| crystal | symmetry | case | measured | theory | remark | result |
|---|---|---|---|---|---|---|
| ordered Ta0.25Nb0.75P | Pmm2, no. 25 | - | - | MACE-MPA-0+D3(BJ) (machine-learned potential) | without LO-TO splitting | highest zone-center phonon frequency 330 cm-1 |
| ordered ZnS0.75Se0.25 | Pm, no. 6 | ε_[001] = +1.5%, uniaxial | - | HSE06@PBE | - | calculated smallest direct gap 2.841 eV |
| ordered ZnSe0.25Te0.75 | R3m, no. 160 | - | - | TPSS | - | calculated smallest direct gap 0.892 eV |
| Hf3Ta2Se8Te2 | P3m1 | at 1.5 GPa | - | r2SCAN+D3(BJ) | - | change in volume -4.006 % |
| Ti2HfBa3O9 | Amm2, no. 38 | - | - | PBEsol | - | formation energy -3.30 eV/atom |
| ordered Cd0.5Zn0.5Te | P3m1, no. 156 | (0001)-plane biaxial strain: +1% | - | GLLB-SC | - | mean electron effective mass 0.09 m_e |
| Li2Ni3NbO8 | P63mc | -4.5% biaxial strain in the (0001) plane, other dimensions held | - | PBE | doubtful: the average over energy may be far from the value at the Fermi level itself, and can even change the other way | density of states within about 0.4 eV of the Fermi level 0.375 states/eV per atom; spin polarisation near the Fermi level 83.14 % |
| SrCaZr2O6 | Imm2 | - | - | rigid-ion Morse (force field) | without LO-TO splitting | highest zone-center phonon frequency 928 cm-1 |
| GaAgRe2 | P4/mmm, no. 123 | - | - | PBE | - | density of states within about 0.2 eV of the Fermi level 0.905 states/eV per atom; mean Fermi velocity 4.403 10⁵ m/s |
| W2CuTi | R3m, no. 160 | - | - | EAM (force field) | without LO-TO splitting | highest zone-center phonon frequency 241 cm-1 |
| Ti2Zr3Hf3O16 | C2, no. 5 | (010)-plane biaxial strain: -1% | - | PBE | - | volume 11.1 Å³/atom |
| Zn3SnTe4 | P4/mmm, no. 123 | at 4 GPa | - | PBE | - | density of states within about 0.2 eV of the Fermi level 0.298 states/eV per atom |
| TiZr2Se6 | Immm | - | - | PBE | - | volume 22.9 Å³/atom |
| Zn4CdMg3O8 | Pm, no. 6 | (001)-plane biaxial strain: +1.2% | - | SevenNet-0 (machine-learned potential) | - | energy relative to the unstrained cell 1.889 meV/atom; mean in-plane stress, positive in tension 1.959 GPa |
| 3R-molybdenum diselenide | - | (0001)-plane biaxial strain: +1.5% | MoSe2 (3-layer polytype, R3m): optical gap = 1.51 eV (nanostructure, 2 layers, photoluminescence) | r2SCAN0 | - | calculated band gap 1.91 eV |
| Co3FeLa4Si4 | I-42m, no. 121 | - | - | PBEsol | - | net magnetic moment 0.02 μB/atom |